{"compound": "beta-Li3PO4", "space_group": "Pmn21", "method": "r2SCAN", "hole polaron level above the VBM [eV]": 2.66, "stabilisation energy of the self-trapped hole relative to the delocalised hole [eV]": 0.95}
{"compound": "Ag2Sn2Sr", "space_group": "I4/mmm", "method": "r2SCAN", "volume per atom [Å³ per atom]": 26, "experimental value": "volume 25.58 Å³/atom (diffraction)"}
{"compound": "Au4In2Na", "space_group": "I4/mmm", "system": "(112) surface", "method": "r2SCAN", "surface energy γ [J/m2]": 0.5}
{"compound": "Mg4Ag2Ga5", "space_group": "P2/m", "system": "(10-1) surface", "method": "r2SCAN", "surface energy γ [J/m2]": 0.8}
{"compound": "ordered Sn0.75Ge0.25O2", "space_group": "Immm", "system": "start: r²SCAN", "method": "GW (G₀W₀@r2SCAN)", "theoretical band gap [eV]": 3.4}
{"compound": "magnesium indium selenide", "space_group": "R-3m", "method": "HSE06+D3", "net spin moment [Bohr magnetons per atom]": 0.0}
{"compound": "N4ScZr3", "space_group": "Pm-3m", "system": "(100) surface", "method": "BEEF-vdW, on RPBE's structures", "BEEF-vdW oxygen adsorption energy E_ads [eV]": -1.20}
{"compound": "AgGaP2S6", "space_group": "C2", "method": "r2SCAN+D4", "volume per atom [Å³ per atom]": 21}
{"compound": "CuGePS", "space_group": "R3m", "method": "r2SCAN", "formation energy from the elements [eV per atom]": -0.3}
{"compound": "As3GeNa5", "space_group": "P21/c", "method": "r2SCAN", "density [g/cm3]": 3.27, "formation energy with respect to competing phases [meV/atom]": -12, "cohesive energy [eV per atom]": 2.51}
{"compound": "Ga4SiS4", "space_group": "Pa-3", "method": "r2SCAN, averaged at 300 K, over all directions", "avg. mh* [m_0]": 1.04}
{"compound": "AlLiMgPt", "space_group": "F-43m", "method": "r2SCAN", "incompressibility [GPa]": 103}
{"compound": "O32OsSc8V7", "space_group": "C2", "method": "HSE06", "theoretical band gap [eV]": 2.1}
{"compound": "BiCa3Mn4O12", "space_group": "Pm", "method": "r2SCAN", "maximum on-site magnetic moment [Bohr magnetons]": 2.74, "μ_0M_s [T]": 0.71, "Fermi-level spin polarization magnitude [%]": 100, "min(E_non-FM) − EFM [meV per magnetic atom]": 5}
{"compound": "Ba3H5I", "space_group": "Cmcm", "method": "r2SCAN+rVV10", "net spin moment [Bohr magnetons per atom]": 0.0}
{"compound": "TaReSi", "space_group": "Ima2", "method": "r2SCAN", "hydrogen adsorption energy calculated with the r²SCAN functional [eV]": -1.08}
{"compound": "Cs3LaV2O8", "space_group": "P-3m1", "system": "(0001) surface", "method": "r2SCAN", "valence band maximum below the vacuum level [eV]": 5.6}
{"compound": "h-Al2Ti", "system": "(131) surface", "method": "RPBE", "remark": "on (131), next to Al and Ti", "RPBE activation energy for N2* dissociation [eV]": 0.60, "dissociative adsorption barrier of gas-phase N2 (RPBE) [eV]": 0.04, "RPBE dissociative adsorption energy of N2 (adjacent fragments) [eV]": -1.91, "transition-state energy ETS for dissociative adsorption of N2 with the RPBE functional [eV]": 0.044}
{"compound": "lead monosulfide", "space_group": "Cmcm", "method": "an optimally tuned hybrid with spin-orbit coupling", "theoretical band gap [eV]": 1.3, "experimental value": "PbS (Fm-3m): band gap 0.42 eV (300 K)"}
{"compound": "AlMgMnO4", "space_group": "Imma", "method": "r2SCAN", "density [g/cm3]": 4.01, "formation energy with respect to competing phases [meV/atom]": 30, "cohesive energy [eV per atom]": 5.62}
{"compound": "CaLa7N16O8Ta8", "space_group": "P1", "system": "(110) surface", "method": "r2SCAN", "surface energy γ [J/m2]": 1.6}
{"compound": "AlB2-type hafnium diboride", "space_group": "P6/mmm", "method": "r2SCAN+rVV10", "G-modulus [GPa]": 257, "elastic modulus [GPa]": 580, "experimental value": "shear modulus 228 GPa, Young's modulus 480 GPa (hexagonal)"}
{"compound": "YAG (Y3Al5O12)", "space_group": "Ia-3d", "system": "interstitial O", "method": "the study of a defect in DD-RSH-CAM (in r2SCAN's lattice)", "DD-RSH-CAM donor ionization energy [eV]": 5.76, "DD-RSH-CAM acceptor transition level of the defect relative to the valence band maximum [eV]": 4.85, "min(ET − EV, EC − ET) for the deepest defect level in DD-RSH-CAM [eV]": 3.30}
{"compound": "LaMgSi2", "space_group": "I41/amd", "method": "r2SCAN", "G-modulus [GPa]": 58, "elastic modulus [GPa]": 138}
{"compound": "CoGe15O56Sc16", "space_group": "R-3m", "method": "r2SCAN", "remark": "the magnetic order is undecided", "maximum on-site magnetic moment [Bohr magnetons]": 0.87, "μ_0M_s [T]": 0.01}
{"compound": "Bi2Tl2Y5", "space_group": "Cmce", "method": "r2SCAN+rVV10", "volume per atom [Å³ per atom]": 29}
{"compound": "Mo3Ni2O8", "space_group": "P63mc", "method": "r2SCAN+U", "formation energy from the elements [eV per atom]": -1.7}
{"compound": "HgMg2S3", "space_group": "Fdd2", "method": "LDA", "formation energy from the elements [eV per atom]": -1.0}
{"compound": "Al20ErV2", "space_group": "Fd-3m", "method": "r2SCAN", "average vacancy-set energy [eV]": 0.56}
{"compound": "Ni15O16", "space_group": "R-3m", "method": "r2SCAN", "elongation of the Wulff shape": 1, "degree of flatness of the equilibrium particle shape": 1, "area-averaged γ of the equilibrium crystal shape (ECS) [J/m2]": 1.02, "nanoparticle formation energy (size 5 nm) [eV per atom]": -1.046}
{"compound": "Zn2AsI", "space_group": "I-42d", "method": "r2SCAN+rVV10", "formation energy from the elements [eV per atom]": -0.4}
{"compound": "monoclinic strontium monoaluminate", "system": "Li interstitial", "method": "r2SCAN", "remark": "may include the filling of a band", "Eb of one added Li atom [eV]": -1.15, "insertion voltage V_ins (one Li atom added) [V]": -1.15}